Simulation summary

1. Ta3Mo2Rh (P4/mmm): PBEsol volume 16 Å³ per atom
2. Bi₂ZrCa (R-3m), uniaxial [1-100] strain of -2.4%: r2SCAN lattice constant c 22.61 Å, density 7.665 g/cm³, mean distance to the nearest neighbour 3.047 Å, shortest distance from Bi to its first shell of neighbours 2.999 Å, longest distance from Bi to its first shell of neighbours 3.203 Å, mean transverse strain 0.755 %
3. zinc-blende CuO, uniaxial [110] strain of -2.4%: LDA volume 11 Å³ per atom [measured: unstrained CuO (C2/c): volume 10.13 Å³/atom (diffraction)]
4. Cd₂SPo (I-42d): PBEsol elastic constant C44 20.29 GPa, Poisson's ratio (Hill average) 0.367, longitudinal speed of sound in a polycrystal 3.190 km/s, transverse speed of sound in a polycrystal 1.462 km/s, elastic Debye temperature 157.3 K
5. Ga3Al4As7 (R3m): PET-MAD-S 1.6+D3(BJ) (machine-learned potential) energy of formation -0.5 eV per atom
6. Hf₂LaNaO₆ (R3): SevenNet-l3i5 (machine-learned potential) shear modulus (Hill average) 67.83 GPa, Young's modulus (Hill average) 175.5 GPa, elastic constant C11 272.8 GPa, elastic constant C12 115.9 GPa, elastic constant C13 88.34 GPa, elastic constant C33 181.9 GPa
7. FeCr₃Mo₂ (R-3m), uniaxial [11-20] strain of +1.5%: OFR2 density of states within about 0.2 eV of the Fermi level 1.437 states/eV per atom, energy relative to the unstrained cell 2.345 meV/atom, uniaxial stress, positive in tension 3.905 GPa
8. In3AsSb2 (P63mc): PET-OMat-S (machine-learned potential) (remark: metallic, and in good metals electrons carry most of the heat; the lattice part leaves out scattering by electrons, so may be too high) mean lattice thermal conductivity at 300 K 7.042 W/(m K), lattice thermal conductivity across the c axis at 300 K 7.359 W/(m K), lattice thermal conductivity along the c axis at 300 K 6.408 W/(m K), mean lattice thermal conductivity at 300 K with a single isotope of each element 7.062 W/(m K)